hybrid DFT (HSE06) run on CaB6 (#221) finished: cell volume per atom = 10.1 Å3/atom [measured: volume = 10.17 Å³/atom (diffraction)]
hybrid DFT (HSE06) run on Nb3Mo2Cu (#123) finished: cell volume per atom = 16.0 Å3/atom
SevenNet-l3i5 (machine-learned potential) run on Cu2CdSnTe4 (#40) finished: cell volume per atom = 31.0 Å3/atom
DFT (PBEsol) run on TiNi4Sn3 (#139) finished: cell volume per atom = 14.8 Å3/atom